Calculated properties

orthorhombic MoPt3 [Pmmm] was studied in r2SCAN (remark: without LO-TO splitting), where its highest-frequency Γ mode without LO–TO splitting equals 193 cm-1.

Within HSE06, cubic Hf2RuZn [Fm-3m] is found to have a cell volume per atom of 18 Å^3/atom.

Within r2SCAN+D3(BJ)-ATM, monoclinic YNaO2 [C2/m] is found to have a cell volume per atom of 14 Å^3/atom. Experimentally, YNaO2 (C2/c) has a volume of 13.62 Å³/atom (diffraction).

hexagonal FeCo4Mn [P6/mmm] (-2.4% uniaxial strain along [0001]) was studied in MEAM (force field), where its strain energy per atom equals 6.131 meV per atom and its longitudinal stress in uniaxial tension (+) or compression (−) equals -7.450 GPa.

Within PBEsol, ilmenite cadmium metastannate (-1.5% uniaxial strain along [11-20]) is found to have a strain energy per atom of 1.499 meV per atom and a longitudinal stress in uniaxial tension (+) or compression (−) of -2.412 GPa.

rhombohedral CdLa2SiO6 [R-3] (on the lattice of MgLa2SiO6) was studied in HSE06+BSE (remark: doubtful), where its ground-state direct-exciton binding energy equals 0.504 eV and its real part of the complex refractive index at 589 nm with excitonic effects equals 2.163.

MgPb5SSe5 [P2/m] (+1.5% biaxial strain in the (001) plane) was studied in HSE06, where its wavenumber of the lowest-lying optical phonon at the Brillouin zone centre (negative if imaginary) equals 13.19 cm-1.

V6Zn2C [I4/mmm] was studied in HSE06, where its ΔHf equals -0.2 eV/atom.

Within SevenNet-0+D3(BJ) (machine-learned potential), tetragonal Sr4SbTe2Cl [I4/mmm] (+2.4% biaxial strain in the (100) plane, other dimensions held) is found to have a strain energy per atom of 9.820 meV per atom and a ⟨σ∥⟩ (tension positive) of 1.802 GPa.

scheelite calcium tungstate (+1.12% shear strain between [110] and [001]) was studied in PET-MAD-S 1.6 (machine-learned potential), where its wavenumber of the lowest-lying optical phonon at the Brillouin zone centre (negative if imaginary) equals 86.41 cm-1.

orthorhombic AlZr3 [Pmm2] was studied in r2SCAN+SOC, where its cell volume per atom equals 21 Å^3/atom. When AlZr3 (Pm-3m) is measured, the volume is 21.18 Å³/atom (diffraction).

monoclinic SrCaSn3O8 [Cm] was studied in MACE-MPA-0 (machine-learned potential), where its ΔHf equals -2.3 eV/atom.